Crystal & Symmetry & Case & Method & Remark & Result & experimental value \\
\hline
Cu$_4$IrNb & F-43m & - & DFT-PBEsol & - & density of electronic states g(E) within roughly 0.2 eV on either side of the Fermi level 0.238 states/eV per atom; isotropic shear modulus μ (Hill approximation) 98.73 GPa; VRH-averaged elastic modulus E 258.9 GPa; elastic stiffness coefficient c$_{11}$ 378.1 GPa; elastic stiffness coefficient c$_{12}$ 153.2 GPa; elastic stiffness coefficient c$_{44}$ 90.50 GPa & - \\
CuZnO2 & P3m1 & - & DFT (r2SCAN) & - & heat of formation -1.06 eV per atom & - \\
FeHgLa$_2$O$_6$ & R3 & R3-ordered, unlike-pair fraction 43% & SOGGA11 & doubtful: it includes the strain energy of another functional's geometry & heat of formation -1.67 eV per atom & - \\
β-Mg$_2$O$_7$V$_2$ & - & uniaxial strain ∥ [010]: -1% & HISS & doubtful: the cell isn't fully relaxed & V/N 11.9 Å^3/atom & unstrained Mg2O7V2 (P-1): volume 12.13 Å³/atom (diffraction) \\
Se$_3$Sn$_2$ & R-3m & - & rVV10 & - & V/N 28.0 Å^3/atom & - \\
BiCl$_6$V & R-3 & uniaxial strain ∥ [0001]: -1% & HSEsol & - & calculated bandgap energy 2.42 eV & - \\
IMgS$_2$Sb & C2/m & - & DFT-PBEsol & - & heat of formation -0.83 eV per atom & - \\
AlCo$_3$CuTi & Amm2 & - & PBEsol+SOC & doubtful: the result may owe much to the strain of another method's geometry & magnetic moment 0.49 Bohr magnetons per atom & - \\
K3RbCl8F4 & I4/mmm & - & PET-MAD-S 1.6 (machine-learned potential) & - & V/N 25.1 Å^3/atom & - \\
Mg$_2$MoN$_4$Zr & P2/m & - & AM05 & - & density of electronic states g(E) within roughly 0.2 eV on either side of the Fermi level 0.409 states/eV per atom & - \\
Co$_2$Si$_3$TiZr$_2$ & Cmc2$_1$ & +2% (001) biaxial strain, out-of-plane dimension fixed & DFT (r2SCAN) & - & avg. NN distance r$_{NN}$ 2.446 Å; distance from silicon to the closest atom in its first coordination shell 2.265 Å; maximum distance from Si to its first-shell neighbors 3.037 Å & - \\
NbW2Al & P4/mmm & P4/mmm order with 67% unlike pairs & DFT-PBEsol & - & V/N 15.8 Å^3/atom & - \\
CoPd$_3$ & P6$_3$/mmc & ε$_{biax}$ = +0.75% in the (0001) plane & mBEEF & - & magnetic moment 0.79 Bohr magnetons per atom & unstrained CoPd3 (phase not stated): saturation moment per atom 0.84 μB \\
Co$_2$NiRh & Pmm2 & ε$_{biax}$ = -0.75% in the (001) plane & DFT (r2SCAN) & - & density of electronic states g(E) within roughly 0.2 eV on either side of the Fermi level 0.621 states/eV per atom; mean magnitude of the group velocity on the Fermi surface 3.898 10⁵ m/s; spin polarisation in the vicinity of the Fermi level -46.50 %; maximum atom-resolved spin moment 1.998 Bohr magnetons & - \\
GaInTe$_2$ & P3m1 & - & r²SCAN+D3(BJ) & - & harmonic mean of the directional hole effective masses 0.186 m0; isotropic shear modulus μ (Hill approximation) 14.08 GPa; VRH-averaged elastic modulus E 35.49 GPa; elastic stiffness coefficient c$_{11}$ 68.27 GPa; elastic stiffness coefficient c$_{12}$ 21.73 GPa & - \\
Ag$_2$PdSe & Cmcm & -2.25% (001) biaxial strain, out-of-plane dimension fixed & DFT-PBEsol & - & density of electronic states g(E) within roughly 0.2 eV on either side of the Fermi level 0.145 states/eV per atom; strain energy per atom 14.25 meV atom⁻¹; mean in-plane stress (negative in compression) -6.161 GPa & - \\